First-principles data

crystal  space group  system  experiment  theory  remark  result
Na4Pt3O8  R-3m, No. 166  -  -  HSE  -  theoretical minimum direct energy gap 2.85 eV; bandgap calculated with spin–orbit coupling (SOC) 2.92 eV
Na2LiAlH6  Fm-3m, No. 225  (111) surface  -  r²SCAN  may be polar  surface energy per unit area 0.89 J/m2
Hg2SnSe4  I-4, No. 82  -  density 7.03 g/cm³ (thiogallate (defect chalcopyrite), directly measured density)  r²SCAN+rVV10  -  calculated density 7.05 g/cm³; formation energy with respect to competing phases 12 meV/atom; cohesive energy 2.57 eV per atom
LaCu4Si3  P4/mmm, No. 123  -  -  r²SCAN  -  magnetic moment 0.00 μB/atom
Nb3Co4B7  Cmcm, No. 63  -  -  r²SCAN  the magnetic order is undecided  magnetic moment 0.09 μB/atom
ScHf4NbSi4  P4/m  -  -  r²SCAN  -  volume per atom 17.7 Å³/atom
MgCoGa  Imma, No. 74  (121) surface  -  GGA-PBEsol  -  workfunction 4.21 eV
ErCoIn5  P4/mmm, No. 123  -  -  r²SCAN+DMFT at 600 K with a fixed double counting  4f levels left out  minimum of the magnetic-ion character at the VBM and at the CBM (DMFT, 0 if gapless or if the gap is set by a wide band) 0.00 %
In2Nb3S6  R32, No. 155  -  -  r²SCAN  -  volume per atom 22.6 Å³/atom
BeGeAsP  Cc, No. 9  -  -  HSE  -  theoretical band gap 1.37 eV
MgCu4Sn-type LaMgNi4  -  -  -  r²SCAN  -  K_0 118 GPa
Cs3(CO3)F  R-3c  -  -  r²SCAN+rVV10  -  magnetic moment 0.00 μB/atom
Hf4CuSi4  C2/m  -  volume 16.43 Å³/atom (296 K, diffraction)  r²SCAN  -  volume per atom 16.3 Å³/atom
VCr2C2  Cmcm, No. 63  -  -  r²SCAN  -  calculated density 6.18 g/cm³; density of states at the Fermi level 0.598 per eV per atom
Zn2SnSiP4  I-4, No. 82  -  -  HSE06, with r²SCAN's spin-orbit correction  -  theoretical bandgap of the PV cell absorber 2.01 eV
(C4H6O4)(CH4ON2)  C2/c  -  -  diffusion Monte Carlo on cohesion (with LDA's fixed nodes)  -  diffusion Monte Carlo cohesive energy 4.56 eV per atom
5H-BaVO3  -  -  -  r²SCAN  -  formation energy -2.97 eV per atom
Cd2MnTe3  I-4m2  (110) surface  -  r²SCAN  -  surface energy per unit area 0.36 J/m2
Hf2Co2Ni5  C2/m  -  -  r²SCAN  -  formation energy -0.36 eV per atom
MgTiVO4  Imma, No. 74  start: HSE06  -  DFT (HSE06)  -  bandgap of the HSE06 calculation used as input to G0W0 1.91 eV
NdNiGe2  Cmcm  -  -  r²SCAN  -  formation energy -0.79 eV per atom
Rb2AsS3  C2/m  -  -  r²SCAN  -  volume per atom 34.5 Å³/atom
Ru4ZnSi3  P4/mmm  -  -  PBEsol+DMFT at 600 K with a fixed double counting, paramagnetic  -  DMFT spectral gap in the paramagnetic state 0.0 eV; DMFT quasiparticle mass enhancement m*/m_b 1.11; Sommerfeld constant per formula unit calculated within DMFT 10.3 mJ/(mol K²); equal-time local moment from DMFT 1.39 Bohr magnetons; DMFT local moment m_loc on long timescales 0.02 Bohr magnetons
Nb3N2  R-3c  (01-15) surface  -  r²SCAN  -  surface energy per unit area 2.64 J/m2
LiNbO3-type manganese metastannate  -  -  -  r²SCAN  -  calculated density 6.27 g/cm³; formation energy with respect to competing phases 42 meV/atom; cohesive energy 4.87 eV per atom
Na3(BH4)2  R-3m, No. 166  -  -  r²SCAN+rVV10  -  calculated density 1.07 g/cm³; formation energy with respect to competing phases 42 meV/atom; cohesive energy 2.99 eV per atom; density of states at the Fermi level 0.05 per eV per atom
Ruddlesden-Popper Sr3Mo2O7  I4/mmm  -  -  r²SCAN  -  volume per atom 13.6 Å³/atom
In2MoO4(TeO3)2  P21/c, No. 14  -  -  r²SCAN  -  formation energy -1.63 eV per atom
NbAs  I41md  (107) surface  -  r²SCAN  -  surface energy per unit area 2.04 J/m2
Fe3NiN  Pm-3m, No. 221  -  saturation moment per atom 1.43 μB (powder)  r²SCAN  -  maximum local magnetic moment 2.57 Bohr magnetons; μ_0M 1.94 T; absolute spin polarisation at the Fermi level 72 %; energy advantage of parallel spin alignment over the best alternative arrangement 102 meV per magnetic atom
2H delafossite copper(I) chromite  -  -  CuCrO2 (R-3m): band gap 3.2 eV  r²SCAN+U  -  theoretical band gap 2.50 eV
Ruddlesden–Popper SRO327  I4/mmm, No. 139  -  volume 12.96 Å³/atom (diffraction)  r²SCAN  -  volume per atom 13.1 Å³/atom